Calculated properties

With PBEsol, we obtain for Ti3Au (P4/mmm) (-1% biaxial strain in the (001) plane) (remark: without LO-TO splitting) a highest-frequency Γ mode without LO–TO splitting of 277 cm⁻¹.
Calculations on tetragonal SbSO (I4/mmm) (-2% uniaxial strain along [110]) with HISS (remark: without LO-TO splitting) yield a highest-frequency Γ mode without LO–TO splitting of 568 cm⁻¹.
With rev-vdW-DF2, we obtain for rhombohedral Y$_2$B (R$\bar{3}$m) (remark: without LO-TO splitting) a highest-frequency Γ mode without LO–TO splitting of 424 cm⁻¹.
With r2SCAN, we obtain for trigonal InGa$_3$PSb$_3$ (P3m1) (+1% uniaxial strain along [0001]) (remark: without LO-TO splitting) a highest-frequency Γ mode without LO–TO splitting of 335 cm⁻¹.
Calculations on γ-CuI (F$\bar{4}$3m) with PBEsol (remark: without LO-TO splitting) yield a highest-frequency Γ mode without LO–TO splitting of 146 cm⁻¹. When it is measured, the highest zone-centre phonon is 133.3 cm⁻¹ (zinc blende (gamma), single crystal, 10 K, first-order Raman scattering).
With r2SCAN, we obtain for kesterite Ag$_2$ZnSnTe$_4$ (+1.5% biaxial strain in the (001) plane) (remark: without LO-TO splitting) a highest-frequency Γ mode without LO–TO splitting of 176 cm⁻¹.
Calculations on Pb3FeNb2O9 (P-3m1) with PBEsol (remark: without LO-TO splitting) yield a highest-frequency Γ mode without LO–TO splitting of 762 cm⁻¹.
With HSE06, we obtain for tetragonal ScCuMnGe$_2$ (I$\bar{4}$m2) (on the lattice of YCuMnGe2) (remark: doubtful; without LO-TO splitting) a highest-frequency Γ mode without LO–TO splitting of 273 cm⁻¹.
With r2SCAN, we obtain for tetragonal ZrZnGa$_2$ (P4/mmm) (remark: without LO-TO splitting) a highest-frequency Γ mode without LO–TO splitting of 242 cm⁻¹.
With PET-OMAD-S (machine-learned potential), we obtain for tetragonal ZrAg$_2$ (I4/mmm) (remark: without LO-TO splitting) a highest-frequency Γ mode without LO–TO splitting of 197 cm⁻¹.
Calculations on tetragonal LuFeNO (P4/mmm) with r2SCAN (remark: without LO-TO splitting) yield a highest-frequency Γ mode without LO–TO splitting of 556 cm⁻¹.
Calculations on rutile SnO$_2$ with r2SCAN (remark: without LO-TO splitting) yield a highest-frequency Γ mode without LO–TO splitting of 765 cm⁻¹. When it is measured, the highest zone-centre phonon is 782 cm⁻¹ (rutile, single crystal, B2g).
Calculations on CdI2-type TiTe$_2$ (+4.5% shear strain between [1-100] and [11-20]) with HSE06+D3(BJ) (remark: without LO-TO splitting) yield a highest-frequency Γ mode without LO–TO splitting of 315 cm⁻¹.
With HSE06, we obtain for tetragonal LaSc$_2$Ni (P4/mmm) (remark: without LO-TO splitting) a highest-frequency Γ mode without LO–TO splitting of 242 cm⁻¹.
With PET-MAD-S 1.6 (machine-learned potential), we obtain for trigonal Be$_3$Cd$_3$Se$_2$Te$_4$ (P3m1) (remark: without LO-TO splitting) a highest-frequency Γ mode without LO–TO splitting of 513 cm⁻¹.
Calculations on A15 Ta$_3$Au (-1% biaxial strain in the (001) plane) with EAM (force field) (remark: without LO-TO splitting) yield a highest-frequency Γ mode without LO–TO splitting of 206 cm⁻¹.
With r2SCAN, we obtain for trigonal Cu$_3$Ni$_4$Ge$_2$ (P$\bar{3}$m1) (remark: without LO-TO splitting) a highest-frequency Γ mode without LO–TO splitting of 253 cm⁻¹.
With PBEsol, we obtain for cubic Mn$_2$CoIn (F$\bar{4}$3m) (-0.5% biaxial strain in the (111) plane) (remark: not the ground state; without LO-TO splitting) a highest-frequency Γ mode without LO–TO splitting of 260 cm⁻¹.
Calculations on tetragonal Sr$_2$CaGaN$_3$ (P4/mmm) with r2SCAN (remark: without LO-TO splitting) yield a highest-frequency Γ mode without LO–TO splitting of 826 cm⁻¹.
With PET-OMAD-S (machine-learned potential), we obtain for tetragonal BaCa$_4$Cd (P4/mmm) (+1.5% biaxial strain in the (001) plane) (remark: without LO-TO splitting) a highest-frequency Γ mode without LO–TO splitting of 163 cm⁻¹.
Calculations on tetragonal Ba$_2$VO$_4$ (I4/mmm) (+2% biaxial strain in the (100) plane) with MACE-MPA-0 (machine-learned potential) (remark: without LO-TO splitting) yield a highest-frequency Γ mode without LO–TO splitting of 432 cm⁻¹.
Calculations on rhombohedral AlTe (R3m) (at 4 GPa) with rev-vdW-DF2 (remark: without LO-TO splitting) yield a highest-frequency Γ mode without LO–TO splitting of 457 cm⁻¹.
Calculations on monoclinic NiSiS$_3$ (C2/m) (on the lattice of PdSiS3) with r2SCAN+rVV10 (remark: without LO-TO splitting) yield a highest-frequency Γ mode without LO–TO splitting of 569 cm⁻¹.
With PBEsol, we obtain for orthorhombic MnCoPtNi (Pmmm) (+0.75% biaxial strain in the (001) plane) (remark: without LO-TO splitting) a highest-frequency Γ mode without LO–TO splitting of 262 cm⁻¹.
With PET-MAD-S 1.6 (machine-learned potential), we obtain for SrSn2S3 (P-3m1) (remark: without LO-TO splitting) a highest-frequency Γ mode without LO–TO splitting of 252 cm⁻¹.
With PBEsol, we obtain for tetragonal Sc$_2$TiN$_3$ (I4/mmm) (remark: without LO-TO splitting) a highest-frequency Γ mode without LO–TO splitting of 623 cm⁻¹.
Calculations on orthorhombic In$_3$BP$_3$Sb (Amm2) with PET-MAD-S 1.6 (machine-learned potential) (remark: without LO-TO splitting) yield a highest-frequency Γ mode without LO–TO splitting of 584 cm⁻¹.
Calculations on tetragonal EuAgSeF (P4/nmm) with SevenNet-0 (machine-learned potential) (remark: without LO-TO splitting) yield a highest-frequency Γ mode without LO–TO splitting of 260 cm⁻¹.
Calculations on CdO (Fm-3m) with PBEsol (remark: without LO-TO splitting) yield a highest-frequency Γ mode without LO–TO splitting of 253 cm⁻¹. As measured, it has a highest zone-centre phonon of 262 cm⁻¹ (rocksalt, infrared measurements).
With r2SCAN, we obtain for orthorhombic Sc$_2$SiGe (Amm2) (+3.38% shear strain between [010] and [001]) (remark: without LO-TO splitting) a highest-frequency Γ mode without LO–TO splitting of 333 cm⁻¹.
Calculations on hexagonal Ta$_3$B$_2$S (P6$_3$/mmc) with MACE-MPA-0 (machine-learned potential) (remark: without LO-TO splitting) yield a highest-frequency Γ mode without LO–TO splitting of 582 cm⁻¹.
With PBEsol, we obtain for monoclinic PbZrO$_3$ (P2$_1$/m) (at 8 GPa) (remark: without LO-TO splitting) a highest-frequency Γ mode without LO–TO splitting of 668 cm⁻¹.